First-principles data

Within rev-vdW-DF2, PbGePAs [No. 160] is found to have a cell volume per atom of 29.6 A^3/atom.

CdSiO3 [R-3c] was studied in RPBE, where its formation energy equals -1.58 eV atom⁻¹. Experiment gives CdSiO3 (phase not stated) a formation enthalpy of -271.06 kcal/mol (298 K).

Within DFT-PBE, Fe3Pt2Co3 [No. 115] ((001) biaxial strain, ε = -1%) is found to have a unit-cell edge length a of 3.640 Å, a c of 7.566 Å, a mass per unit volume of 12.16 g/cm3, a nearest-neighbor distance averaged over all atoms of 2.574 Å, a min. Pt–1NN distance of 2.574 Å and a first-shell Pt bond distance (max.) of 2.652 Å.

A 2D form of In2PbGeI2 was studied in SevenNet-l3i5 (machine-learned potential), where its formation energy equals -0.28 eV atom⁻¹.

Within DFT-PBE, WZ InP is found to have a K0 of 59 GPa. Measurements on InP (F-43m) find a bulk modulus of 71 GPa (from measured elastic constants).

Within PBE+D3(BJ), ZrCl4 [No. 13] ((001) biaxial strain, ε = -2.4%) is found to have a lowest q = 0 optical phonon frequency ν_opt (minus sign if imaginary) of 51.64 cm-1, a mean high-frequency relative permittivity of 3.494 and an orientationally averaged refractive index in the long-wavelength limit of 1.869.

Within MACE-MPA-0 (machine-learned potential), BeCd3O4 [Cm] is found to have a formation energy of -1.41 eV atom⁻¹.

Within PBE+D3(BJ), Ta2WReS8 [No. 25] ((010) biaxial strain, ε = -1%) is found to have a unit-cell edge length a of 3.174 Å, a b lattice parameter of 12.05 Å, a c of 5.504 Å, a mass per unit volume of 7.798 g/cm3, a nearest-neighbor distance averaged over all atoms of 2.407 Å and a min. Ta–1NN distance of 2.432 Å.

Within DFT-PBE, a 2D form of GeBiSbTe4 (uniaxial ΔL/L0 = +2% along the in-plane direction orthogonal to a shortest lattice vector) is found to have a unit-cell edge length a of 4.307 Å, a b lattice parameter of 7.655 Å, a nearest-neighbor distance averaged over all atoms of 3.014 Å, a vertical height h between the lowest and highest atoms of 10.91 Å, a min. Te–1NN distance of 2.984 Å and a first-shell Te bond distance (max.) of 3.266 Å.

Within GW (G₀W₀@PBE), InAlS3 [No. 8] is found to have a computed minimum direct band gap of 2.766 eV.

Within DFT-r2SCAN, Ag2CuSn [No. 156] (under 5 GPa pressure) is found to have a unit-cell edge length a of 3.008 Å, a c of 8.790 Å, a mass per unit volume of 9.597 g/cm3, a nearest-neighbor distance averaged over all atoms of 2.712 Å, a min. Sn–1NN distance of 2.717 Å and a first-shell Sn bond distance (max.) of 3.008 Å.

Within HSE06@PBE, monoclinic HfO2 ((001) biaxial strain, ε∥ = +3%, ε⊥ = 0) is found to have a computed minimum direct band gap of 5.869 eV. In the lab, unstrained HfO2 (monoclinic, P21/c) shows a smallest direct gap of 5.61 eV (powder, 300 K, diffuse reflectance).

Within WC, PbSnO3 [No. 99] is found to have a computed bandgap energy of 0.74 eV. Experimentally, PbSnO3 (Fd-3m) has a band gap of 2.8 eV (powder, UV-vis diffuse reflectance).

ordered Hf0.5Ti0.5OS [No. 65] was studied in MACE-MPA-0 (machine-learned potential), where its cell volume per atom equals 15.7 A^3/atom.

Within PET-MAD-S 1.6 (machine-learned potential), Li3Pb [No. 225] is found to have a cell volume per atom of 18.4 A^3/atom. In the lab, it shows a volume of 18.69 Å³/atom (diffraction).

ordered Hf0.25Zr0.75Se2 [No. 164] ((0001) biaxial strain, ε = +1.6%) was studied in PBE+D3(BJ), where its ΔE vs. the undeformed cell equals 5.077 meV per atom and its average in-plane normal stress (+ tensile, − compressive) equals 2.033 GPa.

LaCoO2S [No. 25] was studied in rev-vdW-DF2, where its N(E) within ~0.2 eV of EF equals 0.609 states/eV per atom, its electron spin polarization in an energy window around EF equals -9.91 % and its largest on-site spin moment equals 0.164 μB.

InAuSe [Cmme] was studied in SevenNet-0 (machine-learned potential) (remark: without LO-TO splitting), where its highest optical phonon frequency at Γ equals 245 cm-1.

Within DFT-PBEsol, YSc4AlN6 [No. 99] ((001) biaxial strain, ε = +2%) is found to have a unit-cell edge length a of 3.253 Å, a c of 13.27 Å, a mass per unit volume of 4.492 g/cm3, a nearest-neighbor distance averaged over all atoms of 2.133 Å, a min. Sc–1NN distance of 2.046 Å and a first-shell Sc bond distance (max.) of 2.300 Å.

TaNbC [No. 156] ((0001) biaxial strain, ε∥ = +1.5%, ε⊥ = 0) was studied in DFT-PBEsol, where its N(E) within ~0.2 eV of EF equals 0.317 states/eV per atom, its ΔE vs. the undeformed cell equals 11.33 meV per atom and its average in-plane normal stress (+ tensile, − compressive) equals 8.698 GPa.

Within DFT-PBE, CsCu3S2 [No. 164] ([1-100] axis strained uniaxially by -3%) is found to have a lowest q = 0 optical phonon frequency ν_opt (minus sign if imaginary) of 51.43 cm-1, a mean high-frequency relative permittivity of 4.790 and an orientationally averaged refractive index in the long-wavelength limit of 2.189.

CuAu-type In0.5Ga0.5P was studied in DFT-PBEsol, where its formation energy equals -0.29 eV atom⁻¹.

Cu3Cd3P4 [No. 215] was studied in PET-OMAD-S (machine-learned potential), where its K0 equals 85 GPa.

Within DFT (LDA), a 2D form of PtSSe is found to have a computed minimum direct band gap of 1.631 eV.

Within DFT-HSE06, a 2D form of ordered GaSe0.5S0.5 is found to have a computed minimum direct band gap of 3.034 eV.

PbSnP2 [No. 156] was studied in PBE+D3(BJ), where its electron effective mass m* equals 0.33 mₑ.

Sr2BiNbO6 [No. 87] was studied in MACE-MPA-0 (machine-learned potential), where its lowest q = 0 optical phonon frequency ν_opt (minus sign if imaginary) equals -113.0 cm-1.

Within PET-OMat-S (machine-learned potential), Cu3AsSe4 [No. 121] ([001] axis strained uniaxially by +1.5%) is found to have a cell volume per atom of 22.2 A^3/atom.

Li2SiO3 [No. 36] was studied in HSE06@PBE, where its computed bandgap energy equals 7.33 eV.

Within DFT-PBEsol, ordered HgSe0.2Te0.8 [No. 160] (in the Cd5SeTe4 lattice) is found to have a nearest-neighbor distance averaged over all atoms of 2.759 Å and an average distance from the Hg site to its 4 nearest neighbors of 2.778 Å.

WO2 [No. 136] (in the GeO2 lattice) was studied in DFT-PBEsol, where its computed bandgap energy equals 0.00 eV.

Ruddlesden-Popper Sr3Fe2O6 [No. 139] ((110) biaxial strain, ε = +2.4%) was studied in DFT-PBE, where its largest on-site spin moment equals 3.509 μB, its ΔE vs. the undeformed cell equals 10.48 meV per atom and its average in-plane normal stress (+ tensile, − compressive) equals 5.028 GPa.